DFT results

compound & symmetry & system & functional & remark & result & experimental value \\
\hline
Fe2O3 & Imm2 & - & harmonic phonons (r2SCAN, with PBEsol+U's Born charges) & - & min ω_opt(Γ) (r2SCAN, < 0 if imaginary) 92 cm-1; ω_max(Γ) (r2SCAN, no LO-TO splitting) 852 cm-1; lowest wavenumber of the cell-doubling phonons calculated with r2SCAN (negative if imaginary) 25 cm-1; frequency of the most unstable phonon mode from r2SCAN (negative, or 0 if all modes are stable) 0 cm-1; highest r2SCAN phonon frequency 927 cm-1; avg. phonon freq. (DFT, r2SCAN) 356 cm-1 & Fe2O3 (corundum-type alpha, R-3c): highest zone-centre phonon = 610 cm⁻¹ (powder, Raman spectroscopy) \\
PdRhTe3 & P6_3mc & - & r2SCAN+rVV10 & - & mean atomic volume 22.8 Å3/atom & - \\
CaCoSi2(010) surface & Cmcm & - & DFT (r2SCAN) & on the first side of (010), with the saddle 0.13 eV below the gas & dissociative adsorption barrier of gas-phase NH3 (r2SCAN) 0.00 eV & - \\
Cs2TaNiAs2 & P-4m2 & - & r2SCAN+rVV10 & - & magnetic moment per atom 0.11 Bohr magnetons per atom & - \\
InGeSiAs & Cc & - & DFT (r2SCAN) & - & mass density 4.92 g/cm3; ΔE vs. competing phases 102 meV atom⁻¹; atomisation energy per atom 3.54 eV atom⁻¹ & - \\
K12(AsO5)(AsO4)3 & P1 & - & r2SCAN+rVV10 & - & formation energy from the elements -1.83 eV atom⁻¹ & - \\
HfAsS & P4/nmm & - & DFT (r2SCAN) & - & formation energy from the elements -1.14 eV atom⁻¹ & - \\
Ta3Fe4AlSb2(010) surface & Imm2 & non-spin-polarized & DFT (r2SCAN) & - & work function Φ 4.23 eV & - \\